{"compound": "ordered In0.5Al0.5GaO3", "space_group": "R3", "method": "r²SCAN", "elastic constant C44 [GPa]": 83.55, "highest zone-centre vibration of the computed cell [cm⁻¹]": 689.5, "energy of mixing from InAl3O6 and InGa3O6 in the R3 structure [meV/atom]": 1.772, "Poisson's ratio (Hill average)": 0.307, "longitudinal speed of sound in a polycrystal [km/s]": 7.463, "transverse speed of sound in a polycrystal [km/s]": 3.941}
{"compound": "spinel trinickel tetrasulfide", "system": "neutral S self-interstitial, 28-atom cell", "method": "SCAN", "density of states within about 0.4 eV of the Fermi level [states/eV per atom]": 0.520}
{"compound": "N2OZr2", "space_group": "P2_1/m", "method": "HSE", "calculated widest gap near the Fermi level [eV]": 2.108, "calculated gap between filled and empty levels [eV]": 2.108}
{"compound": "HfSTe", "space_group": "P3m1", "system": "freestanding sheet, 1 layer", "method": "PBE+D3(BJ)", "energy of formation [eV per atom]": -1.14}
{"compound": "L10 AuPd", "space_group": "P4/mmm", "method": "EAM (force field)", "shear modulus (Hill average) [GPa]": 37.73, "Young's modulus (Hill average) [GPa]": 105.7, "energy of mixing from Au and Pd in the Fm-3m structure [meV/atom]": -38.91}
{"compound": "Ge5Sn", "space_group": "P3m1", "system": "neutral Ge self-interstitial, 24-atom cell, Ge-rich", "method": "PET-OMat-S (machine-learned potential)", "defect formation energy [eV]": 2.40}
{"compound": "GeCrTe3", "system": "sheet", "method": "DFT-LDA", "largest spin moment on one atom [μB]": 2.725}
{"compound": "LiC", "space_group": "Immm", "method": "GGA-PBEsol", "volume [Å³ per atom]": 11.4, "lab value": "volume 11.99 Å³/atom (diffraction)"}